DFT results

## Fe5Co2Ni3 in P2/m
MEAM (force field) results
mean atomic volume: 11.5 Å³/atom

## corundum-type Ti2O3 in R-3c, +1.5% uniaxial strain along [0001]
GFN1-xTB (tight binding) results
mean atomic volume: 9.5 Å³/atom
expt.: unstrained Ti2O3 (R-3c): volume 10.44 Å³/atom (diffraction)

## TaNbMoP3 in R3, +0.8% (10-10) biaxial strain
GGA-PBEsol results
mean atomic volume: 15.2 Å³/atom

## Ta2Fe3Ga in P6_3/mmc
GGA-PBE results
mean atomic volume: 13.6 Å³/atom